cubic C4NbTi3 (space group Pm-3m) by DFT-r2SCAN → ΔEf -0.9 eV/atom
Tm2Mn12InSn11 (space group P-6m2), (10-12) surface by DFT-r2SCAN → surface energy per unit area 0.9 J/m^2
orthorhombic BFN2Sr2 (space group Pnma) by r2SCAN+rVV10 → compression modulus 76 GPa
hexagonal B6Ta2Zr (space group P6/mmm), (10-11) facet by DFT-r2SCAN → work function φ 3.6 eV
cubic AlCo2Fe (space group Fm-3m), (210) facet by DFT-r2SCAN → surface energy per unit area 2.8 J/m^2
orthorhombic ordered Mg0.25Cd0.75Te (space group Amm2), (010) facet by r2SCAN+rVV10 → surface energy per unit area 0.5 J/m^2
ZnPtSeO6 (space group P-31c) by r2SCAN+rVV10 → calculated energy gap 1.8 eV
tetragonal Al2Co3Fe (space group P4/mmm) by DFT-r2SCAN → compression modulus 189 GPa
tetragonal AgMg2Pd (space group P4/mmm) by DFT-r2SCAN → net spin moment 0.0 μB per atom
cubic BaInO6SbSr (space group F-43m) by AFQMC on cohesion (against r2SCAN) → AFQMC correction to E_coh 0.00 eV/atom
orthorhombic ordered MgSe0.8S0.2 (space group Immm) by DFT-r2SCAN → theoretical density 3.92 g/cm³, ΔE vs. competing phases 17 meV per atom, cohesive energy per atom 3.66 eV/atom
orthorhombic B2FeMn (space group Amm2) by DFT-r2SCAN → compression modulus 239 GPa
beta-GdH2 by DFT-r2SCAN → atomic volume 12 Å^3/atom [lab value: volume = 12.43 Å³/atom (diffraction)]
antipovite (Cu5O10P2) by r2SCAN+U → atomic volume 11 Å^3/atom [lab value: volume = 11.35 Å³/atom (diffraction)]
hexagonal MnSb2Sc6 (space group P-62m) by DFT-r2SCAN → negative of the reaction energy for H2 uptake 2.11 eV per molecule, gravimetric H2 uptake in the first step 0.53 %
CsTa(PO4)2 (space group C2/m) by DFT-HSE06 → calculated minimum direct band gap 5.21 eV